{"formula": "orthorhombic LaNiSi2(131) slab", "sg": "Cmcm, orthorhombic", "case": "no spin", "xc": "r²SCAN", "work function [eV]": 3.47}
{"formula": "Heusler Co2HfSn", "sg": "Fm-3m", "case": "pair: Hf Sn", "xc": "PET-OMATPES, in a cluster expansion on structures that the potential relaxed and DFT didn't", "remark": "or higher", "disordering temperature by a learned potential's cluster expansion [K]": 4000, "temperature of full disorder by a learned potential's cluster expansion [K]": 4000}
{"formula": "Cd-doped InP (1×10¹⁵ cm⁻³) under +0.53% strain", "xc": "VASP (PBEsol)", "remark": "the next with an even envelope", "splitting to the next level [meV]": 21.8}
{"formula": "In2O3", "sg": "P-3m1", "xc": "r²SCAN+rVV10", "computed band gap [eV]": 1.31, "experiment": "In2O3 (cubic, Ia-3): band gap = 2.8 eV"}
{"formula": "orthorhombic SrOsO5(111) slab", "sg": "Pbcm, orthorhombic", "xc": "band alignment in G0W0 (on r²SCAN's bands)", "ionisation energy by G0W0 at the most stable face [eV]": 8.06, "electron affinity by G0W0 [eV]": 4.85}
{"formula": "4H polytype of SiC containing 10^17.9 Al dopant atoms/cm³ after growth at 1750 °C with anion share 0.8", "xc": "Our DFT code (r²SCAN)", "log10 of the holes per cm³": 17.38, "log10 of the solubility per cm³": 20.20, "supersaturation [eV]": -1.55}
{"formula": "ZnBeS2", "sg": "P3m1", "xc": "HSE", "computed least direct gap [eV]": 4.48}
{"formula": "tetragonal Rb2Yb5Si12", "sg": "P-4m2, tetragonal", "xc": "r²SCAN+rVV10", "bulk modulus [GPa]": 37, "shear modulus [GPa]": 27, "Young's modulus [GPa]": 65}
{"formula": "trigonal TlZrTe2", "sg": "P3m1, trigonal", "xc": "r²SCAN+rVV10", "volume [Å³ per atom]": 32.4}
{"formula": "monoclinic NaBa2VO5", "sg": "P2_1/m, monoclinic", "xc": "r²SCAN", "density [g/cm³]": 4.77, "cohesive energy [eV/atom]": 5.48}
{"formula": "anorpiment (As2S3)", "xc": "r²SCAN+rVV10", "density [g/cm³]": 3.31, "energy above competing phases [meV/atom]": 6, "cohesive energy [eV/atom]": 3.24, "experiment": "As2S3 (orpiment, P21/c): density = 3.459 g/cm³; As2S3 (phase not stated): cohesive energy = 3.32 eV per atom (heats of formation)"}
{"formula": "monoclinic GeO", "sg": "P2_1/c, monoclinic", "xc": "r²SCAN", "volume [Å³ per atom]": 16.5}
{"formula": "rhombohedral KCuSc2S4", "sg": "R3m, rhombohedral", "xc": "r²SCAN", "net moment [μB per atom]": 0.00}
{"formula": "K2MgBr4", "sg": "I4/mmm", "xc": "HSE", "computed band gap [eV]": 4.94}
{"formula": "YZrNi2", "sg": "P21/m", "xc": "r²SCAN", "density [g/cm³]": 6.79, "energy above competing phases [meV/atom]": 11, "cohesive energy [eV/atom]": 5.18, "states at Fermi level [per eV per atom]": 0.68}
{"formula": "rutile SnO2", "sg": "P42/mnm", "xc": "r²SCAN+rVV10", "volume [Å³ per atom]": 12.0, "experiment": "volume = 11.91 Å³/atom (diffraction)"}
{"formula": "tetragonal Mo2B(211) slab", "xc": "r²SCAN+rVV10", "surface energy [J/m²]": 3.43}
{"formula": "Ba2NiP", "sg": "Cmcm", "case": "(110) surface, another cut, no spin", "xc": "r²SCAN", "remark": "perhaps lowered by a distortion", "surface energy [J/m²]": 0.25}
{"formula": "Pt2CuGa", "sg": "P4/mmm", "case": "(100) surface", "xc": "r²SCAN", "surface energy [J/m²]": 1.66}
{"formula": "surface composed of H2N–Si–Si–CH3 dimers", "xc": "VASP (PBE, half hole)", "N 1s shift [eV]": 0.08, "Si 2p shift of the left atom [eV]": 0.69, "Si 2p shift of the right atom [eV]": 0.35}
{"formula": "Cu on Pd(100) at −2% strain, at 365 K and 0.5 ML/s", "xc": "GGA-PBE", "terrace barrier [eV]": 0.634, "descent barrier [eV]": 0.487}
{"formula": "tetragonal LiBiO2(001) slab", "sg": "P4/nmm, tetragonal", "xc": "HSE06, with the vacuum from r²SCAN+rVV10", "ionisation energy by HSE06 at the most stable face [eV]": 4.52, "electron affinity by HSE06 [eV]": 2.89}
{"formula": "monoclinic Ca4CdO5", "sg": "C2/m, monoclinic", "xc": "r²SCAN", "volume [Å³ per atom]": 13.6}
{"formula": "UZrB24", "sg": "R-3m", "xc": "the free ion's multiplets", "free f ion's effective moment at 300 K [μB]": 3.7}